Computed values

We ran r2SCAN on Cu5Ge (space group #155) (under biaxial strain of +0.8% in the (0001) plane) and found that its average volume per atom is 12 Å^3/atom. When TiAl3-type TaPt3 is calculated with r²SCAN+rVV10, the average volume per atom is 15 Å^3/atom. Experiment gives TaPt3 (Pmmn) a volume of 15.39 Å³/atom (diffraction).